Simulation summary

compound	symmetry	system	functional	remark	volume [Å³ per atom]	experiment
DyPtSb	I-4m2	-1% uniaxial strain along [001]	PBEsol	-	23.2	-
MnFeZn2	I4/mmm, no. 139	at 3 GPa	r2SCAN+rVV10	-	12.6	-
Co5Pt2Ni	R3m	-	EAM (force field)	-	12.1	-
MgPb4S3Se2	R3m	-	MACE-MPA-0 (machine-learned potential)	-	34.2	-
Ba3CaGe2O8	P-3m1, no. 164	-	HSE06	-	16.2	-
CoNiIn6	P4/mmm, no. 123	-	r2SCAN	doubtful	20.6	-
Ga2Al4P3As3	Pm, no. 6	-	MACE-MPA-0+D3(BJ) (machine-learned potential)	-	21.4	-
cubic NO2	Im-3, no. 204	-	rev-vdW-DF2	-	12.8	volume 12.94 Å³/atom (100 K, diffraction)
HgP2	P63/mmc, no. 194	+3% biaxial strain in the (0001) plane	HSE06+D3	-	23.8	-
Hf2IrSi2	C2/m	at 6 GPa	r2SCAN	-	15.9	-
Ag3TaSSe3	R3m, no. 160	-	PET-OMat-S (machine-learned potential)	-	30.2	-
HfCrN	P4/nmm, no. 129	-	r2SCAN+rVV10	-	11.7	-
AsOF	Pnma, no. 62	-	rev-vdW-DF2	-	14.5	-
Hg2Zn2S3Te	R3m, no. 160	+1% biaxial strain in the (11-20) plane	Stillinger-Weber (force field)	-	24.2	-
CaAl2ZrO6	R32	-	HSE06	-	9.8	-
RbUO3Cl	P21/m, no. 11	+1% uniaxial strain along [100]	PBEsol+SOC	-	20.8	unstrained RbUO3Cl (P21/m): volume 20.88 Å³/atom (296 K, diffraction)
CH4N2Se	P-421m	-	rVV10	-	13.6	-
Cs4Na2SbP	P-6m2	-	PET-MAD-S 1.6 (machine-learned potential)	-	42.2	-
TaMoAuAl5	Pmm2, no. 25	+0.5% biaxial strain in the (100) plane	PBEsol	-	15.5	-
AgCu	R-3m	+1.5% uniaxial strain along [0001]	vdW-DF-cx	-	14.4	-
Mo2InC	R3m	-	GAM	-	14.5	-
Fe3CoPdNi	P3m1, no. 156	-	PET-OMat-S (machine-learned potential)	-	12.2	-
MgMnRu4Ga2	P4/mmm, no. 123	at 5 GPa	PET-OMat-S (machine-learned potential)	-	13.6	-
Rb2Cu2STe	Amm2	-	PBEsol	-	33.4	-
Y2IrPd3	R-3m, no. 166	-	MACE-MPA-0 (machine-learned potential)	-	19.1	-
Cs3RbLi2BiAs	P3m1, no. 156	-	HSE06	doubtful: it relaxed to a cell whose proportions differ from the given one's by over 8%	43.7	-
RuIrNi3Al5	P4mm, no. 99	+3% biaxial strain in the (001) plane	PET-OMAD-S (machine-learned potential)	-	12.8	-
ZnSiO3	Amm2, no. 38	-	HSE06	-	13.1	ZnSiO3 (C2/c): volume 11.05 Å³/atom (diffraction)
C30H15IN9	P1, no. 1	at 3 GPa	rVV10	-	10.2	C30H15IN9 (P1) at ambient pressure: volume 12.37 Å³/atom (298 K, diffraction)
Ti8C2N3	C2/m, no. 12	at 3 GPa	GFN1-xTB (tight binding)	-	11.3	-
Y6WO12	R-3, no. 148	-	PET-OMAD-S (machine-learned potential)	-	13.3	volume 13.45 Å³/atom (diffraction)
CaPd2GeSi	P4/nmm, no. 129	-	MS1	-	18.1	-